As measured, IrO2 (P42/mnm) has a volume of 10.68 Å³/atom (diffraction). We ran DFT-PBE on IrO2 (P42/mnm) and found that its mean atomic volume is 11 Å3/atom.
We ran PET-OMAD-S (machine-learned potential) on Pb6ZnSe7 (R-3m) and found that its mean atomic volume is 27 Å3/atom.
In the lab, Mo (Im-3m) at ambient pressure shows a volume of 15.57 Å³/atom (diffraction). When Mo (under 12 GPa pressure) is calculated with spline MEAM (force field), the mean atomic volume is 15 Å3/atom.
When HfZr6CN6 (Cm) (-1.5% biaxial strain in the (100) plane) is calculated with DFT (LDA), the mean atomic volume is 11 Å3/atom.
We ran SevenNet-0 (machine-learned potential) on SnTi2MnO6 (R3, No. 146) and found that its mean atomic volume is 12 Å3/atom.
We ran DFT-PBEsol on ScGeInTe4 (I-4m2, No. 119) and found that its mean atomic volume is 29 Å3/atom.
When In3Ga2AlP6 (Cm) (-1% uniaxial strain along [100]) is calculated with PET-MAD-S 1.6+D3(BJ) (machine-learned potential), the mean atomic volume is 23 Å3/atom.
Experiment gives NbN (Fm-3m) a volume of 10.57 Å³/atom (diffraction). We ran DFT (LDA) on rock-salt NbN and found that its mean atomic volume is 11 Å3/atom.
We ran PET-OMAD-S (machine-learned potential) on GaIn4NAs4 (I-4m2, No. 119) and found that its mean atomic volume is 24 Å3/atom.
We ran PET-MAD-S 1.6 (machine-learned potential) on hexagonal Rb3Sb and found that its mean atomic volume is 50 Å3/atom.
When Zn2PCl (P3m1) (+2% biaxial strain in the (0001) plane) is calculated with PBE+D3(BJ), the mean atomic volume is 23 Å3/atom.
We ran DFT-PBEsol on PtTiCa2O6 (C2/m, No. 12) (+1% isotropic strain within the (010) plane) and found that its mean atomic volume is 11 Å3/atom.
We ran DFT-PBEsol on ordered Ge0.5Sn0.5O2 (Cmmm, No. 65) and found that its mean atomic volume is 11 Å3/atom.
We ran DFT-PBEsol on ordered AlP0.75As0.25 (Cm, No. 8) and found that its mean atomic volume is 21 Å3/atom.
In experiments on Sn (I41/amd), the volume is 27.05 Å³/atom (diffraction). When hexagonal diamond Sn (P63/mmc) is calculated with vdW-DF-cx, the mean atomic volume is 36 Å3/atom.
When Ni5Fe3Mn2 (P2/m, No. 10) is calculated with MEAM (force field) (remark: doubtful: it relaxed to a cell whose proportions differ from the given one's by over 8%), the mean atomic volume is 12 Å3/atom.